First-principles data

Crystal & Space group & Case & Theory & Remark & Result & expt. \\
\hline
B2NP & R3m & +4.5% equibiaxial strain in (10-10) & SevenNet-l3i5 (machine-learned potential) & - & energy relative to the unstrained cell 56.81 meV/atom; mean in-plane stress, positive in tension 22.65 GPa & - \\
Sr3CaSO3 & Amm2 & - & HSE06 & doubtful: it includes the strain energy of another functional's geometry & energy of mixing from Sr3CaO4 and Sr3CaS4 in the Cmmm structure 126.0 meV/atom & - \\
Si4Ge3Sn & P3m1 & - & r2SCAN & - & volume 23 Å³/atom & - \\
H2ILu & R-3m & - & LDA & - & electron effective mass 1.44 m_e & - \\
Sr3CaRh6Zn2 & R3m & - & r2SCAN & - & density of states within about 0.4 eV of the Fermi level 0.807 states/eV per atom; highest zone-centre vibration of the computed cell 221.7 cm⁻¹; energy of mixing from Sr2Rh3Zn and Ca2Rh3Zn in the R-3m structure 5.218 meV/atom & - \\
GaO3Pb & P-31m & - & LAK & doubtful: the gap is so narrow that the bands may be inverted & hole mass (harmonic mean over directions) 0.430 m_e & - \\
K2PdSe2 & Immm & - & DSH & - & calculated band gap 2.2 eV & - \\
body-centered cubic molybdenum & - & +1.6% equibiaxial strain in (111) & revTPSS & - & density of states within about 0.2 eV of the Fermi level 0.608 states/eV per atom; mean Fermi velocity 7.882 10⁵ m/s; Drude plasma energy (mean over directions) 8.422 eV; Drude plasma energy (in the basal plane) 8.426 eV; Drude plasma energy (along c) 8.415 eV; resistivity times mean free path, ρλ (mean over directions) 6.233 10⁻¹⁶ Ω m² & Mo (Im-3m): product of resistivity and mean free path 6.2 10⁻¹⁶ Ω m² (film, 295 K, by Fuchs' model, Fuchs-Sondheimer fit of resistivity against thickness); unstrained Mo (Im-3m): plasma energy 7.2 eV (295 K, Drude fit), plasma energy 5.78 eV (from infrared Drude fit, optical) \\
GeSbSe3 & R-3 & uniaxial strain ∥ [1-100]: +1% & HSE06+D3(BJ) & - & calculated band gap 0.3 eV & - \\
B20 cobalt monosilicide & - & +3% uniaxial deformation along [111], cell otherwise fixed & PBEsol & - & energy relative to the unstrained cell 11.40 meV/atom; uniaxial stress, positive in tension 11.09 GPa & - \\
AlN3Sc2 & Immm & - & LDA & - & formation energy -2.0 eV/atom & - \\
Ir3MgNb2 & P4/mmm & - & HSE06 & - & formation energy -0.6 eV/atom & - \\